Computed values

Crystal; Symmetry; Case; Theory; Remark; Result; measured
Mn2PtNi9; P4/mmm; -; RPBE; -; "density of states within about 0.4 eV of the Fermi energy 1.174 states/eV per atom; electron spin polarization in an energy window around E_F -24.19 %; highest spin magnetic moment among all atomic sites 3.144 μB"; -
Pt1 Rb2 S2; Immm; -; WC; -; theoretical minimum direct energy gap 1.728 eV; -
CdGeAs2; Amm2; +2% biaxial strain in the (001) plane, other dimensions held; GGA-PBE; -; "average distance from each atom to its closest neighbor 2.545 Å; distance from germanium to the closest atom in its first coordination shell 2.485 Å; largest Ge–ligand distance in the first coordination shell 2.754 Å"; -
C6 Mo1 Nb1 Ru4; P-6m2; -; r²SCAN; -; density of states within about 0.4 eV of the Fermi energy 0.493 states/eV per atom; -
Hg1 Mg1 Te3 Zn1; Cm; fixed CdHgZnTe3 cell; HSE06@PBE; -; theoretical minimum direct energy gap 1.508 eV; -
As2 Co1 Mn1 Na2; P-4m2; -0.8% isotropic strain within the (110) plane; WC; doubtful; total magnetic moment per atom 0.3 μB/atom; -
Al1 Cd1 Cu1 Fe1; P4mm; under 8 GPa pressure; PW91; -; theoretical VBM–CBM gap 0.0 eV; -
C1 Si1 Ta1 V1; R3m; -; PET-OMat-S (machine-learned potential); -; mean atomic volume 13 A^3/atom; -
S3 Se5 W4; Cm; -1.5% uniaxial strain parallel to [010]; PBE+D3(BJ); -; "cell length a 25.77 Å; unit-cell parameter b 3.182 Å; c 5.604 Å; ρ_calc 9.067 g/cc; average distance from each atom to its closest neighbor 2.455 Å; distance from selenium to the closest atom in its first coordination shell 2.519 Å"; -
Mg1 Te3; P-421m; -3% isotropic strain within the (001) plane; GGA-PBEsol; -; "cell length a 7.538 Å; c 4.493 Å; ρ_calc 5.296 g/cc; average distance from each atom to its closest neighbor 2.810 Å; distance from magnesium to the closest atom in its first coordination shell 2.793 Å; largest Mg–ligand distance in the first coordination shell 2.793 Å"; -
Sr2N; R-3m; +2.4% uniaxial strain along [0001]; PET-OMAD-S (machine-learned potential); -; mean atomic volume 31 A^3/atom; -
In1 Mo1 S8 Sn1 Y1; I-4m2; under 4.5 GPa pressure; GGA-PBEsol; -; mean atomic volume 23 A^3/atom; -
anatase TiO2; I41/amd; -1% biaxial strain in the (001) plane; GFN1-xTB (tight binding); -; minimum optical phonon frequency ω_min at the Γ point (imaginary modes negative) -109.0 cm-1; -
As1 Ga1 In1 P1; Pmn21; -; PET-MAD-S 1.6+D3(BJ) (machine-learned potential); -; mean atomic volume 24 A^3/atom; -
CdHgS2; P3m1; +1.5% biaxial strain in the (0001) plane; LDA; -; "strain energy 3.203 meV/atom; average in-plane stress (σ_xx + σ_yy)/2 (tensile > 0) 1.385 GPa"; -
Mo1 Si6 W2; C222; -; HSE06; -; theoretical VBM–CBM gap 0.3 eV; -
Mg1 Se2 Zn1; P3m1; +0.8% isotropic strain within the (0001) plane; PBEsol+D3(BJ); without LO-TO splitting; top zone-centre optical mode 310 cm-1; -
silicon carbide; R-3m; -; HSE06@PBE; -; theoretical minimum direct energy gap 2.694 eV; SiC (cubic, F-43m): smallest direct gap = 6.0 eV (300 K)
Cd2 P2 Sr1; P-3m1; under 6 GPa pressure; GGA-PBEsol; -; directionally averaged hole effective mass (harmonic mean) 0.178 m₀; -
Ag1 F2 Li1; Cm; -; GGA-PBEsol; doubtful: the differences between the cells may be largely numerical noise or rounding; directionally averaged hole effective mass (harmonic mean) 3.342 m₀; -
B2 Hf1 Ta1; P4/mmm; fixed HfTaC2 cell; r²SCAN; without LO-TO splitting; top zone-centre optical mode 721 cm-1; -
ReMoWS9; P3m1; -; rSCAN; doubtful; density of states within about 0.4 eV of the Fermi energy 0.468 states/eV per atom; -
Si2 Ti1 V1; Pmmm; -; rSCAN; doubtful; average band velocity magnitude at E_F 3.906 10⁵ m/s; -
BN; Fmm2; +2.4% uniaxial strain along [100]; GFN1-xTB (tight binding); without LO-TO splitting; top zone-centre optical mode 1225 cm-1; unstrained BN (hexagonal, AA' stacking, P63/mmc): highest zone-centre phonon = 1366 cm⁻¹ (Raman spectroscopy)
Al1 Ga3 N3 Sb1; Pmm2; -; LDA; -; minimum optical phonon frequency ω_min at the Γ point (imaginary modes negative) 42.09 cm-1; -
F2 S1 Zr1; P4/mmm; -; r²SCAN; -; "Hill shear modulus 43.71 GPa; Young's modulus (Voigt–Reuss–Hill average) 113.9 GPa; elastic modulus C11 235.3 GPa; elastic modulus C12 11.46 GPa; elastic modulus C13 14.23 GPa"; -
zinc-blende gallium nitride; -; -; GW (G0W0 from PBE); -; theoretical minimum direct energy gap 2.589 eV; band gap = 3.3 eV (zincblende, 0 K)
1T-titanium diselenide; -; -1.6% isotropic strain within the (0001) plane; PBE+D3(BJ); -; mean atomic volume 20 A^3/atom; unstrained TiSe2 (P-3m1): volume = 21.80 Å³/atom (diffraction)
As1 Cr4 Li1 O8; Imm2; -; GGA-PBEsol; -; total magnetic moment per atom 0.0 μB/atom; -
NbPF; P-6m2; -; PBE+D3(BJ); without LO-TO splitting; top zone-centre optical mode 449 cm-1; -
Ag1 Co4 Cu3; I4/mmm; -; EAM (force field); -; "elastic modulus C44 72.18 GPa; Poisson's ratio (Hill) 0.345"; -
MgSiO3; R3c; -; MACE-MPA-0 (machine-learned potential); -; "Hill shear modulus 133.8 GPa; Young's modulus (Voigt–Reuss–Hill average) 332.7 GPa; elastic modulus C11 447.0 GPa; elastic modulus C12 151.6 GPa; elastic modulus C13 99.81 GPa; elastic modulus C33 367.6 GPa"; "MgSiO3 (perovskite, Pnma): shear modulus = 184 GPa (isotropic aggregate value); MgSiO3 (phase not stated): Young's modulus = 90 GPa (ceramic)"